DFT results

formula  symmetry  case  method  remark  result  experiment
V<sub>3</sub>Mo<sub>8</sub> intermetallic  C2/m  (100) surface, 4.7 Å thick  DFT-LDA  -  work function Φ 4.47 eV  -
α-PbO2-type GeO2  Pbcn  V substituting for Ge, 1 in 8  HISS  -  theoretical gap between the highest occupied and lowest unoccupied levels 4.029 eV; total magnetization of the cell 1 μ_B; maximum local spin moment 0.854 μ_B  -
Ba2 O7 Si2 Zn1  C2/c  S at the O position (site 4 of 4), on 1 of 14 sublattice sites  DD-PBE0  -  theoretical largest eigenvalue gap in the neighborhood of the Fermi level 6.689 eV; theoretical gap between the highest occupied and lowest unoccupied levels 6.689 eV  -
In2 S1 Si1  P-4m2  -  MS2  -  theoretical E<sub>gap</sub> 0.38 eV  -
Mg1 Se2 Te4 Zn5  P3m1  neutral Se interstitial, vs. pure elements, 36 atoms/cell  WC  doubtful: it includes the strain energy of another functional's geometry  E<sub>f</sub> 0.99 eV  -
Sc<sub>2</sub>MgGa intermetallic  Fm-3m  -  r2SCAN meta-GGA  -  cell volume per atom 20.2 Å^3/atom  -
Fr<sub>2</sub>Na<sub>3</sub>Br<sub>5</sub> (francium sodium bromide)  C2/m  (100) surface, 13.2 Å thick  HSE06 hybrid DFT  -  γ<sub>surf</sub> 0.18 J/m2  -
TlCu<sub>2</sub>InCl<sub>6</sub> (thallium copper indium chloride)  R-3  Pb at the In position, on 1 of 4 sublattice sites  HSE06 hybrid DFT  -  theoretical largest eigenvalue gap in the neighborhood of the Fermi level 2.450 eV; theoretical gap between the highest occupied and lowest unoccupied levels 0.187 eV; total magnetization of the cell 1 μ_B; maximum local spin moment 0.090 μ_B  -
IrSn<sub>2</sub> intermetallic  Fm-3m  As at the Sn position, on 1 of 16 sublattice sites  SCAN  doubtful: it includes the strain energy of another functional's geometry  substitution energy 0.40 eV  -
Zr4Si4Te2SeS  I4mm  -  r2SCAN+rVV10  -  cell volume per atom 20.0 Å^3/atom  -
Cr2 Mn1 O8 Te1  Cmmm  neutral Cr monovacancy, cell size N<sub>atoms</sub> = 24  r2SCAN meta-GGA  not the ground state  mean outward displacement of first-shell atoms from the defect site 0.101 angstrom; greatest distance moved by any host atom 0.222 angstrom  -
Sc2Pt7RhIn6  Pm  -  PET-OMat-S (machine-learned potential)  -  formation energy -0.64 eV per atom  -
LiScTl<sub>2</sub>F<sub>6</sub> (lithium scandium thallium fluoride)  Fm-3m  -  r2SCAN meta-GGA  -  lattice constant a 8.334 angstrom  -
Y<sub>8</sub>Al intermetallic  I4/mmm  (110) surface, 14.8 Å thick  r2SCAN meta-GGA  -  average nearest-neighbour interatomic distance 3.339 angstrom; film thickness t from the outermost nuclear positions 12.29 angstrom; shortest interatomic distance 3.272 angstrom  -
TaMnCo<sub>2</sub> intermetallic  Fm-3m  (110) surface, 4.2 Å thick  HSE06 hybrid DFT  -  theoretical E<sub>gap</sub> 0.00 eV  -
Al2 S1 Se2  I4<sub>1</sub>md  Sb at the S position, on 1 of 6 sublattice sites  DFT-LDA  doubtful: it includes the strain energy of another functional's geometry  substitution energy 2.73 eV  -
cesium manganese tribromide(10-10) surface  P6<sub>3</sub>/mmc  19.6 Å thick  HSE06 hybrid DFT  not the ground state  theoretical E<sub>gap</sub> 3.93 eV  -
Nb<sub>2</sub>Cr intermetallic  I4/mmm  neutral Nb antisite on the Cr site, cell size N<sub>atoms</sub> = 27  SOGGA  -  electronic density of states near the Fermi level (within about 0.4 eV) 1.125 states/eV per atom  -
SrCa4S5  C2/m  -  HSE06 hybrid DFT  -  cell volume per atom 24.0 Å^3/atom  -
Ti<sub>2</sub>Ru intermetallic  I4/mmm  (100) surface, 7.6 Å thick  BEEF-vdW  doubtful: it includes the strain energy of another functional's geometry  γ<sub>surf</sub> 2.54 J/m2  -
BaNi<sub>2</sub>Al<sub>9</sub> intermetallic  P6/mmm  Sn at the Al position (2-fold site), on 1 of 18 sublattice sites  DFT (PBEsol)  -  substitution energy 1.07 eV  -
ordered Zr<sub>0.5</sub>Ti<sub>0.5</sub>Se<sub>2</sub>  P2/m  -  r2SCAN+D3(BJ)  -  cell volume per atom 23.7 Å^3/atom  volume = 23.13 Å³/atom (diffraction)
beta-TaNO(100) surface  -  4.9 Å thick  r2SCAN meta-GGA  -  γ<sub>surf</sub> 1.34 J/m2  -
CsUAuSe<sub>3</sub> (cesium uranium gold selenide)  Cmcm  (110) surface, 12.0 Å thick  DFT (PBEsol)  -  electronic density of states near the Fermi level (within about 0.2 eV) 1.011 states/eV per atom; spin polarization ratio near the Fermi energy 100 %; maximum local spin moment 1.955 μ_B  -